According to r²SCAN+rVV10, Ba<sub>2</sub>TeI<sub>2</sub> (R-3m) has a cell volume per atom of 48 Å³/atom.

According to HSE06, scheelite-type lanthanum arsenate has a magnetic moment of 0.0 Bohr magnetons per atom.

At the r2SCAN level, MoO<sub>2</sub>Cl<sub>2</sub>·H<sub>2</sub>O (Pmn2<sub>1</sub>) shows a maximum phonon frequency ω<sub>max</sub> at the Gamma point (no NAC) of 3742 1/cm, a frequency of the most intense Raman mode in the 700–1400 cm⁻¹ range of 772 1/cm, a differential Raman cross-section per unit volume of the most intense peak between 700 and 1400 cm⁻¹ of 2240.1 10⁻⁹ per cm and steradian, a total Raman efficiency S<sub>tot</sub> in the 700–1400 cm⁻¹ window without LO lines of 2804.0 10⁻⁹ per cm and steradian and an area of the most intense Raman band in the 700–1400 cm⁻¹ range as a percentage of the full-spectrum area of 49 %.

At the r²SCAN+rVV10 level, Na<sub>2</sub>HgSiTe<sub>4</sub> (I-42m) shows a calculated energy gap of 0.5 eV.

At the r²SCAN+rVV10 level, K<sub>2</sub>Cd<sub>3</sub>Br<sub>8</sub> (R-3m) shows a ρ<sub>calc</sub> of 4.10 g/cm³, a decomposition energy ΔE<sub>d</sub> (compound minus competing phases) of 33 meV per atom and an energy of cohesion of 2.68 eV/atom.

At the r²SCAN+rVV10 level, Mn2SbBr (R-3m) shows a cell volume per atom of 24 Å³/atom.

At the r²SCAN+rVV10 level, Sr(ClO4)2 (P4/nnc) shows a cell volume per atom of 16 Å³/atom. In experiments on Sr(ClO4)2 (Pbca), the volume is 14.79 Å³/atom (298 K, diffraction).

According to r²SCAN, with a core hole, ScAl2Se3Br2 (P-3m1) (element: Se) has a mean Se 3d5/2 BE (with core hole) of 53.80 eV and a maximum Se 3d5/2 BE difference between sites of 2.46 eV.